DFT results

At the LDA level, cubic Co₄IrTa (F4̄3m, no. 216) (remark: doubtful) shows a K0 of 289 GPa.
According to PET-MAD-S 1.6 (machine-learned potential), rhombohedral C₃N₄Zr₇ (R3̄m, no. 166) has a K0 of 215 GPa.
According to r2SCAN, monoclinic ordered Hf₀.₅Zr₀.₅O₂ (Pm, no. 6) has a K0 of 237 GPa.
According to HSE06, hexagonal Al₆FeGa₂ (P6̄2m, no. 189) has a K0 of 83 GPa.
At the HSE06 level, trigonal CoNi₂Si₄Ti₂ (P3̄m1, no. 164) shows a K0 of 169 GPa.
According to r2SCAN, rock-salt GaAs (Fm-3m) (on the lattice of GaP) has a K0 of 140 GPa. In the lab, unstrained GaAs (zincblende, F-43m) shows a bulk modulus of 75.5 GPa (300 K).
According to r2SCAN, LaRuPtSi2 (P4/nmm) has a K0 of 151 GPa.
According to HSE06, Mg3Pt2In2 (R-3m) (on the lattice of Mg3Ni2In2) has a K0 of 132 GPa.
According to SevenNet-0 (machine-learned potential), orthorhombic magnesium titanium trioxide (MgTiO₃) (Cmcm, no. 63) has a K0 of 156 GPa. When MgTiO3 (R-3) is measured, the bulk modulus is 161 GPa (single crystal, high-pressure single-crystal X-ray diffraction).
According to PET-MAD-S 1.6 (machine-learned potential), Zn3N2 (Fmmm) has a K0 of 143 GPa.
At the PET-OMat-S (machine-learned potential) level, Mg3S2Se (R3m) shows a K0 of 50 GPa.
According to PET-OMAD-S (machine-learned potential), monoclinic AgAuC₄N₄ (P2/c, no. 13) (remark: doubtful: it relaxed to a cell whose proportions differ from the given one's by over 8%) has a K0 of 20 GPa.
At the GAM level, KIrO2 (P-3m1) shows a K0 of 102 GPa.
At the AM05 level, antiperovskite OSnSr₃ (Pm3̄m, no. 221) shows a K0 of 47 GPa.
According to PET-MAD-S 1.6 (machine-learned potential), hexagonal B₆MgNb₂ (P6/mmm, no. 191) has a K0 of 188 GPa.
At the PBEsol level, hexagonal C₂CdSiTi₄ (P6̄m2, no. 187) shows a K0 of 148 GPa.